{"formula": "MnK₂GeF₆", "sg": "R3̄, no. 148", "xc": "PBEsol", "wavenumber of the lowest-lying optical phonon at the Brillouin zone centre (negative if imaginary) [1/cm]": -27.05}
{"formula": "Sn₄Au₂Ni", "sg": "C2/m, no. 12", "case": "(001) slab, 17.3 Å thick film", "xc": "HSE06", "remark": "doubtful: it includes the strain energy of another functional's geometry", "E_surf [J m-2]": 0.91}
{"formula": "GaHf₂As₃", "sg": "P4̄m2, no. 115", "xc": "r²SCAN+SOC", "average DOS within approximately ±0.4 eV of the Fermi level [states/eV per atom]": 0.331}
{"formula": "Ni₇Ti₅", "sg": "P3̄m1, no. 164", "case": "(101̄0) slab, 8.2 Å thick film", "xc": "PBEsol", "average DOS within approximately ±0.2 eV of the Fermi level [states/eV per atom]": 1.331}
{"formula": "InZrSb₂", "sg": "Amm2, no. 38", "xc": "HSE06", "average DOS within approximately ±0.2 eV of the Fermi level [states/eV per atom]": 0.243, "mean Fermi velocity ⟨vF⟩ [10⁵ m/s]": 8.613}
{"formula": "BiSeO₃Cl", "sg": "P2₁2₁2₁, no. 19", "case": "Al substitutional on Se, 1 out of 4", "xc": "MACE-MPA-0+D3(BJ) (machine-learned potential)", "substitutional energy [eV]": -2.80}
{"formula": "CuSiO₃", "sg": "Pmma, no. 51", "case": "Sn substitutional on Si, 25% Sn doping", "observed": "undoped CuSiO3 (dehydrated dioptase, R-3): band gap = 3.52 eV (powder, 300 K, UV-VIS reflectance)", "xc": "GW (G0W0@HSE06)", "remark": "not the ground state; doubtful: the step to a band edge, which was taken from another method's bands, may not hold here", "calculated max. energy gap near EF [eV]": 4.579, "calculated E_LUMO − E_HOMO [eV]": 4.579}
{"formula": "Ni2CuAl", "sg": "I4/mmm", "case": "(100) surface, 9.3 Å film", "xc": "LDA", "work function φ [eV]": 4.92}